Simulation summary

Calculations on monoclinic Ba$_3$MoO$_6$ (space group C2/m, no. 12) (+1.5% biaxial strain in the (001) plane) with AK13 yield an orientationally averaged electronic relative permittivity ε$_r$,∞ of 4.246 and a static refractive index n(0) averaged over directions of 2.061.
With r²SCAN, we obtain for cubic AlCo$_2$Ta (space group Fm-3m, no. 225) (-2.25% uniaxial strain along [110], other dimensions held) a net spin moment of 0.50 μB per atom. When unstrained AlCo2Ta (L2_1, Fm-3m) is measured, the saturation moment per atom is 0.375 μB.
With HSE03, we obtain for zircon-type hafnium(IV) silicate a V/N of 10.7 Å3/atom. In experiments on HfSiO4 (I41/amd), the volume is 10.73 Å³/atom (diffraction).
Calculations on monoclinic Ba$_2$CaSnTe$_4$ (space group P2/m, no. 10) with WC yield a calculated bandgap energy of 1.52 eV.